Calculated properties

Task: estimate the r²SCAN result for W_Ta (site 1 of 3) in trigonal C3 Nb2 Ta3 Ti1 (space group P3m1) (1 out of 12).
Answer: length of lattice vector a 3.101 Å, lattice constant c 14.81 Å, mean dopant–neighbour distance over the 3 closest atoms 2.140 Å and volume change per atom -0.535 %

Q: What does r²SCAN give for tetragonal As2 Cs1 Ru2 (space group I4/mmm)?
A: The length of lattice vector a is 4.064 Å, the lattice constant c is 14.75 Å, the crystallographic density Dx is 6.610 g/cc, the average nearest-neighbor distance ⟨dNN⟩ is 2.681 Å and the shortest interatomic contact is 2.419 Å.

Task: estimate the r²SCAN result for tetragonal Mg1 Sn1 Zr2 (space group I4/mmm).
Answer: length of lattice vector a 4.363 Å and lattice constant c 9.107 Å

Task: estimate the HSE result for Cl substituting for S (site 1 of 4) in RbSbS2 (space group P-1) (1 in 16).
Answer: length of lattice vector a 6.566 Å, b-axis length 6.725 Å, lattice constant c 12.22 Å, mean nearest-neighbor distance dNN of the dopant site 3.221 Å and volume change per atom 1.370 %

Q: What does HSE give for MgPb4Se5 (space group C2/m)?
A: The length of lattice vector a is 14.21 Å, the b-axis length is 4.265 Å, the lattice constant c is 10.52 Å, the crystallographic density Dx is 7.486 g/cc, the average nearest-neighbor distance ⟨dNN⟩ is 2.904 Å and the angle β between the conventional lattice vectors a and c is 119.7 °.

Task: estimate the r2SCAN+D3(BJ) result for triclinic H4 Mg1 Na2 O8 S2 (space group P-1).
Answer: length of lattice vector a 5.147 Å and b-axis length 5.758 Å

Task: estimate the r²SCAN result for Bi_V in α-V2O5 (1 out of 8).
Answer: length of lattice vector a 3.589 Å, b-axis length 11.57 Å, lattice constant c 4.509 Å, mean dopant–neighbour distance over the 5 closest atoms 2.072 Å and volume change per atom 4.897 %

Q: What does r²SCAN give for orthorhombic In4 Pd3 Rh1 Sr2 (space group C222)?
A: The length of lattice vector a is 6.477 Å, the b-axis length is 6.501 Å and the lattice constant c is 10.97 Å.

Task: estimate the r2SCAN+rVV10 result for monoclinic Bi4 S1 Se4 Te1 (space group C2/m).
Answer: length of lattice vector a 19.86 Å, b-axis length 4.170 Å, lattice constant c 7.208 Å, crystallographic density Dx 7.354 g/cc, average nearest-neighbor distance ⟨dNN⟩ 2.900 Å and angle β between the conventional lattice vectors a and c 97.09 °

Task: estimate the r²SCAN result for tetragonal Au2 Pd5 V1 (space group I4/mmm).
Answer: length of lattice vector a 3.967 Å and lattice constant c 15.52 Å

Q: What does GGA-PBEsol give for La_Eu (site 1 of 2) in monoclinic Eu2 Ge1 Se4 (space group P21) (1 out of 8)?
A: The length of lattice vector a is 6.775 Å, the b-axis length is 7.029 Å, the lattice constant c is 8.147 Å, the mean dopant–neighbour distance over the 7 closest atoms is 3.040 Å and the volume change per atom is 0.565 %.

Q: What does r²SCAN give for a vanadium-for-Ta substitution (site 3 of 3) in rhombohedral O6 Ta3 W1 (space group R3) (1 out of 12)?
A: The length of lattice vector a is 4.882 Å, the lattice constant c is 16.45 Å, the mean dopant–neighbour distance over the 6 closest atoms is 2.119 Å and the volume change per atom is 0.547 %.

Q: What does r²SCAN give for Ge_C (next to 3 Ta and 3 Ti) in rhombohedral C7 Ta3 Ti2 V2 (space group R-3m) (4.76% Ge doping)?
A: The length of lattice vector a is 3.105 Å, the lattice constant c is 52.95 Å, the mean dopant–neighbour distance over the 6 closest atoms is 2.416 Å and the volume change per atom is 2.804 %.

Task: estimate the GGA-PBEsol result for a (110) film of Sc4PdIn3 (about 9 Å thick (on the ordered crystal's own axes)).
Answer: length of lattice vector a 4.648 Å, b-axis length 15.28 Å, average nearest-neighbor distance ⟨dNN⟩ 2.929 Å and height difference Δz between the highest and lowest atoms 7.051 Å

Q: What does r²SCAN give for tetragonal Ag17 Al4 Pd1 Zn2 (space group I4mm)?
A: The length of lattice vector a is 5.658 Å and the lattice constant c is 24.67 Å.

Q: What does HSE give for Au_Sc in 2H-ScCuO2 (1 out of 8)?
A: The length of lattice vector a is 3.232 Å, the lattice constant c is 11.43 Å, the mean dopant–neighbour distance over the 6 closest atoms is 2.219 Å and the volume change per atom is 1.051 %.

Task: estimate the r²SCAN result for Cl substituting for S (site 2 of 10) in CuZn3InS5 (space group P1) (10% Cl).
Answer: length of lattice vector a 6.361 Å, b-axis length 6.763 Å, lattice constant c 10.20 Å, mean dopant–neighbour distance over the 4 closest atoms 2.637 Å and volume change per atom 2.573 %

Q: What does r²SCAN give for Ga_Si in monoclinic O7 Si2 V2 (space group C2/m) (1 out of 6)?
A: The length of lattice vector a is 6.084 Å, the b-axis length is 8.311 Å, the lattice constant c is 4.772 Å, the mean dopant–neighbour distance over the 4 closest atoms is 1.841 Å and the volume change per atom is 0.079 %.

Q: What does r²SCAN give for La_Ba in tetragonal Ba1 Pt2 Zn2 (space group I4/mmm) (1 out of 5)?
A: The length of lattice vector a is 4.292 Å, the lattice constant c is 11.17 Å, the mean dopant–neighbour distance over the 16 closest atoms is 3.403 Å and the volume change per atom is -1.488 %.

Q: What does GGA-PBEsol give for Ag_Cu in cubic Al1 Cu1 Ni1 Zr1 (space group F-43m) (1 out of 8)?
A: The length of lattice vector a is 6.136 Å, the mean dopant–neighbour distance over the 8 closest atoms is 2.719 Å and the volume change per atom is 1.331 %.

Q: What does r²SCAN give for hexagonal Ca1 Cu2 Ga3 (space group P6/mmm)?
A: The length of lattice vector a is 5.325 Å and the lattice constant c is 4.043 Å.

Q: What does r²SCAN give for Ir_Co in trigonal Al1 Co2 Si2 (space group P-3m1) (1 out of 18)?
A: The length of lattice vector a is 3.909 Å, the lattice constant c is 4.608 Å, the mean dopant–neighbour distance over the 11 closest atoms is 2.534 Å and the volume change per atom is 1.354 %.

Task: estimate the GGA-PBEsol result for a (001) film of Nb3WMo2 (about 14 Å thick ({110} on the underlying cubic axes)).
Answer: length of lattice vector a 4.521 Å, b-axis length 6.403 Å, average nearest-neighbor distance ⟨dNN⟩ 2.727 Å and height difference Δz between the highest and lowest atoms 11.21 Å

Q: What does HSE06+D3 give for tetragonal Ca1 H1 I1 (space group P4/nmm)?
A: The length of lattice vector a is 3.994 Å, the lattice constant c is 9.082 Å, the crystallographic density Dx is 3.850 g/cc, the average nearest-neighbor distance ⟨dNN⟩ is 2.639 Å and the average layer spacing d_avg is 9.082 Å.
Measurements on it find a = 4.024 Å (powder, Guinier X-ray diffraction) and a density of 3.76 g/cm³ (PbFCl type).